Formula; Space group; System; Theory; Remark; Result; expt.
HfTeSe; -; sheet; rSCAN; -; CBM depth below vacuum 4.78 eV; -
hexagonal NbMo₂N₃; #194; -; PET-MAD-S 1.6 (machine-learned potential); without LO-TO splitting; highest phonon wavenumber at q = 0 (without LO–TO splitting) 541 cm^-1; -
monoclinic IrPt₃Ge₂Si₂; #6; -; rev-vdW-DF2; -; D(E) averaged from about 0.2 eV below to about 0.2 eV above EF 0.283 states/eV per atom; -
cubic lead fluoride; #225; +3% biaxial strain in the (111) plane; PBE; -; theoretical VBM–CBM gap 4.40 eV; unstrained PbF2 (CaF2 type, Fm-3m): band gap = 5.0 eV (approximate)
spinel manganese gallate; -; -; PBEsol; -; cell volume per atom 10.7 Å³/atom; -
GaSe; -; sheet; LDA; -; theoretical min. direct gap 2.109 eV; -
orthorhombic V₃B₄; #71; +0.8% biaxial strain in the (001) plane; LDA; -; "D(E) averaged from about 0.2 eV below to about 0.2 eV above EF 0.399 states/eV per atom; E_strain 2.405 meV per atom; ⟨σ∥⟩ (tension positive) 5.630 GPa"; -
orthorhombic HfTiGe₂; #65; -; MS2; -; D(E) averaged from about 0.2 eV below to about 0.2 eV above EF 0.432 states/eV per atom; -
Ga4Al4As7Sb; Pm; -; PET-OMAD-S (machine-learned potential); without LO-TO splitting; highest phonon wavenumber at q = 0 (without LO–TO splitting) 363 cm^-1; -
cubic spinel cadmium indate; -; -; PBE; -; "density ρ 6.671 g/cm^3; nearest-neighbor distance averaged over all atoms 2.216 Å; lattice parameter a 9.316 Å; mean distance between the cadmium site and the 4 closest atoms 2.227 Å"; density = 6.92 g/cm³ (spinel, powder), a = 9.166 Å (diffraction)
cubic Ca₃PbSe; #221; at 1 GPa; WC; -; theoretical VBM–CBM gap 0.00 eV; -
trigonal Cd₄Be₂S₃Se₃; #156; -; PBE+D3(BJ); doubtful: it includes the strain energy of another functional's geometry; formation enthalpy -0.59 eV per atom; -
orthorhombic Mn₇FeNi₈; #69; -; PET-OMat-S (machine-learned potential); -; bulk modulus 159 GPa; -
rhombohedral PbSnS₂; #166; +0.5% biaxial strain in the (11-20) plane; PBEsol; -; cell volume per atom 24.8 Å³/atom; -
tetragonal Sr₂ZrSnO₆; #87; +2.25% biaxial strain in the (001) plane; LDA (VWN); -; theoretical VBM–CBM gap 3.83 eV; -
YBa2Cu3O7; Pmmm; -; PET-MAD-S 1.6 (machine-learned potential); -; cell volume per atom 13.2 Å³/atom; volume = 13.24 Å³/atom (diffraction)